In experiments on PdSe2 (Pbca), the volume is 21.20 Å³/atom (diffraction).
Q: What does PBEsol give for palladium diselenide (#205)?
A: The volume is 19.4 Å³/atom.

Task: estimate the HSE06 result for Ge-site As in zinc-blende Si0.5Ge0.5 (sublattice concentration 1/16) (remark: doubtful).
Answer: net spin moment of the cell 0.000 μB and largest spin moment on one atom 0.000 μB